| Crystal | Space group | Functional | net magnetization [μB/atom] | experiment |
|---|---|---|---|---|
| CrFeCoAl | F-43m | r2SCAN | 0.50 | CrFeCoAl (alloy, Pm-3m): saturation moment per atom 0.5175 μB (saturation magnetization at 5 K) |
| CuHgSeI | Pna21 | HSE06+D3 | 0.00 | - |
| LuMnSi₂ | I4₁/amd, #141 | r2SCAN | 0.54 | - |
| La3Zn | Pm-3m | r2SCAN | 0.00 | - |
| LuAcWO₆ | P6̄c2, #188 | r2SCAN | 0.00 | - |
| RbFeCl4 | P21 | r2SCAN+U+rVV10 | 0.00 | - |
| BAs | R3m | r2SCAN | 0.00 | - |
| chalcopyrite ZnSiP₂ | - | PBE | 0.00 | - |
| ZnMnO₂ | Pna2₁, #33 | r2SCAN+U | 0.00 | - |
| CoMnSe2 | Cm | r2SCAN | 0.50 | - |
| Y₂PtSn | Pmn2₁, #31 | r2SCAN | 0.00 | - |
| PbSiF₆ | R3̄m, #166 | r2SCAN | 0.00 | - |
| Ni₃Be₅Si | P3m1, #156 | PBE | 0.00 | - |
| Lu₂ZrS₄ | Cmmm, #65 | r2SCAN | 0.00 | - |
| Tl2CdGeSe4 | I-42m | HSEsol | 0.00 | - |
| Ba₂PCl | R3̄m, #166 | PBE | 0.00 | - |